When BaCaZn4As4 (Cmmm, orthorhombic) is calculated with r2SCAN, the volume is 21.9 Å³/atom.

When C14H12N2O4 (P-1, triclinic) is calculated with HSE06+D3(BJ) (remark: doubtful: it includes the strain energy of another functional's geometry), the energy of formation is -0.27 eV/atom.

We ran MN12-SX on Pb2Zr3O8 (C2/m) (remark: doubtful: the k-points may have missed a band edge, or a crossing of bands) and found that its calculated band gap is 4.45 eV.

We ran LAK on NbGeO4 (Cmmm, orthorhombic) and found that its density of states within about 0.2 eV of the Fermi level is 0.220 states/eV per atom.

When Cu2CaGeTe4 (I-42m) is calculated with HSE06, the calculated smallest direct gap is 1.536 eV.

When IrMoO5 (Amm2, orthorhombic) (6 GPa) is calculated with PBEsol+DMFT, the largest lasting moment of a d shell in the paramagnet is 0.084 μB, the largest instantaneous moment of a d shell is 1.580 μB and the mass enhancement of the quasiparticles is 1.036.

We ran PET-OMat-S (machine-learned potential) on GaB4P5 (R3m, rhombohedral) and found that its volume is 13.3 Å³/atom.

When MoP (P63/mmc) (-2% biaxial strain in the (0001) plane) is calculated with PET-OMat-S (machine-learned potential), the energy relative to the unstrained cell is 8.576 meV/atom and the mean in-plane stress, positive in tension is -4.911 GPa.

We ran rVV10 on Pt4ZrSTe9 (Cm) and found that its density of states within about 0.4 eV of the Fermi level is 0.337 states/eV per atom.

When TaW2S6 (Cm, monoclinic) (uniaxial [010] strain of +1.6%) is calculated with r2SCAN+D3(BJ), the calculated band gap is 0.00 eV.

We ran r2SCAN on Tl2AsBi (I-42d, tetragonal) and found that its lattice constant a is 6.607 Å, its lattice constant c is 13.06 Å, its density is 8.071 g/cm³, its mean distance to the nearest neighbour is 2.795 Å, its shortest distance from Bi to its first shell of neighbours is 2.973 Å and its longest distance from Bi to its first shell of neighbours is 2.973 Å.

When Au8Zn2Ga (C2/m, monoclinic) is calculated with MACE-MPA-0 (machine-learned potential), the energy of formation is -0.13 eV/atom.

We ran PBEsol on CrMnCo4Al2 (P4/mmm) and found that its calculated band gap is 0.00 eV.

When CuAg (P21/m) is calculated with HSE06, the calculated band gap is 0.00 eV.

We ran rev-vdW-DF2 on AgC4P3 (Ima2, orthorhombic) and found that its onset of strong absorption (10 per μm) is 0.624 eV, its reflectance at 589 nm is 31.42 %, its refractive index at 589 nm is 2.537, its extinction coefficient at 589 nm is 1.512, its refractive index at 193 nm is 1.419 and its extinction coefficient at 193 nm is 0.878.

When RuIrCo (Pmm2, orthorhombic) is calculated with vdW-DF2, the net moment is 0.39 μB/atom.

When LiAgC2N2 (R-3m, rhombohedral) is calculated with PET-MAD-S 1.6 (machine-learned potential), the volume is 14.3 Å³/atom.

We ran r2SCAN on VFe2Ni3 (P4/mmm) and found that its density of states within about 0.2 eV of the Fermi level is 0.648 states/eV per atom, its spin polarisation near the Fermi level is -19.26 % and its largest spin moment on one atom is 2.840 μB.

When SmCo2P2 (I4/mmm, tetragonal) (uniaxial [001] strain of -0.8%) is calculated with PBEsol, the volume is 13.9 Å³/atom.

We ran LDA on GaAlPAs (Pmm2, orthorhombic) (6 GPa) and found that its volume is 20.0 Å³/atom.

When Ti4AlSn (P-6m2, hexagonal) is calculated with r2SCAN, the calculated band gap is 0.00 eV.

When tungsten disilicide (WSi2) (Pnma, orthorhombic) ((001) in-plane biaxial strain of +0.8%) is calculated with HSE06, the volume is 14.2 Å³/atom. In experiments on unstrained WSi2 (I4/mmm), the volume is 13.48 Å³/atom (diffraction).

We ran SevenNet-l3i5 (machine-learned potential) on TiNb5Al2 (P-4m2) and found that its energy of formation is -0.22 eV/atom.

When BaSrPb2Zn2N4 (Amm2, orthorhombic) is calculated with TM, the hole mass (harmonic mean over directions) is 0.278 m_e.

When Mg2V3O8 (C2/m, monoclinic) ((001) in-plane biaxial strain of -3%) is calculated with PBEsol, the volume is 9.8 Å³/atom.

When Pb2SnTi3O9 (P4/mmm) is calculated with r2SCAN, the volume is 12.2 Å³/atom.

When cubic CsHgCl3 is calculated with MACE-MPA-0 (machine-learned potential), the lowest optical phonon at the zone centre (negative if imaginary) is 37.18 cm⁻¹.

We ran PBEsol+SOC on Heusler FeCo2Ge (Fm-3m) (remark: doubtful: the average over energy may be far from the value at the Fermi level itself, and can even change the other way) and found that its density of states within about 0.2 eV of the Fermi level is 1.095 states/eV per atom.

We ran r2SCAN on Au2CdGeS4 (I-42m) and found that its volume is 22.6 Å³/atom.

We ran HSE06 on LaAgGa2Al (I-4m2, tetragonal) and found that its calculated band gap is 0.00 eV.

We ran PBEsol on W (Fd-3m) (+0.75% biaxial strain in the (001) plane) and found that its volume is 16.4 Å³/atom. Experiment gives unstrained W (Im-3m) a volume of 15.85 Å³/atom (diffraction).

We ran PBEsol+DMFT on NaAu3MnTe4 (P-43m, cubic) and found that its largest lasting moment of a d shell in the paramagnet is 3.849 μB and its largest instantaneous moment of a d shell is 3.961 μB.